DFT results

Calculations on monoclinic TaGaSrSe5 (C2/c) with vdW-DF-cx yield a theoretical band gap of 0.00 eV. With WC, we obtain for monoclinic Ga2As2Se3Te3 (P2/m) (ε_[010] = +1%, uniaxial) a theoretical band gap of 0.00 eV. With TM, we obtain for monoclinic CoHf2Si2 (C2/m) a theoretical band gap of 0.00 eV. Calculations on orthorhombic IrCuMo4WTa (Pmm2) with HSE06 yield a theoretical band gap of 0.00 eV. With sX-LDA, we obtain for rhombohedral CuK5P2 (R-3m) a theoretical band gap of 1.09 eV. With HSE12, we obtain for α-TeO2 (P41212) a theoretical band gap of 4.50 eV. Experimentally, it has a band gap of 3.58 eV (powder, 295 K, diffuse reflectance). With TPSS, we obtain for theta-TaN (P-6m2) a theoretical band gap of 0.00 eV. As measured, TaN (ε, hexagonal, P-62m) has a band gap of 0 eV (a metal, no gap). Calculations on NiPd5Si3 (I-4m2) with PBEsol yield a theoretical band gap of 0.00 eV. Calculations on trigonal CdHgMgTe3 (P3m1) with r2SCAN (remark: doubtful) yield a theoretical band gap of 0.68 eV. Calculations on SnGe2SSe5 (Cm) with HSE06+D3 yield a theoretical band gap of 0.91 eV. With HSE06, we obtain for orthorhombic AuAgCs8Br6 (Immm) a theoretical band gap of 2.77 eV. With PBEsol, we obtain for tetragonal Sn4CdTe5 (I4/mmm) a theoretical band gap of 0.00 eV. Calculations on Al7PAs2Sb4 (R3m) (at 2 GPa) with PBEsol+D3 yield a theoretical band gap of 0.46 eV. Calculations on Zr4AlIn (Pmmn) with HSE12s yield a theoretical band gap of 0.00 eV. Calculations on orthorhombic BTe (Fmm2) with r²SCAN+rVV10 yield a theoretical band gap of 1.50 eV. Calculations on monoclinic NbTa3O10 (Cm) ((001) in-plane biaxial strain of -0.8%) with r²SCAN+rVV10 yield a theoretical band gap of 2.57 eV. With HSE06, we obtain for PtPd15 (P-6m2) (on the lattice of PtAu15) a theoretical band gap of 0.00 eV. With LDA, we obtain for tetragonal carbon disulfide (P42/mnm) a theoretical band gap of 2.37 eV. Calculations on beta-mercury sulfide with MGGAC yield a theoretical band gap of 0.46 eV. In experiments on HgS (F-43m), the optical gap is 0.54 eV (film, absorption edge from transmission and reflection). Calculations on tetragonal NiPb3N2O (P4/mmm) with SOGGA yield a theoretical band gap of 0.00 eV. Calculations on Te2SeSO8 (Cm) (-0.5% uniaxial strain along [010]) with GW (G₀W₀@r²SCAN) yield a theoretical band gap of 4.73 eV. Calculations on triclinic C4H6O2Te2 (P-1) with RS-DDH+SOC yield a theoretical band gap of 2.38 eV. Calculations on monoclinic bromine (C2/m) with HSE06+D3(BJ) yield a theoretical band gap of 1.68 eV. Calculations on tetragonal PbZn4Cu5 (P4/mmm) with HISS yield a theoretical band gap of 0.00 eV.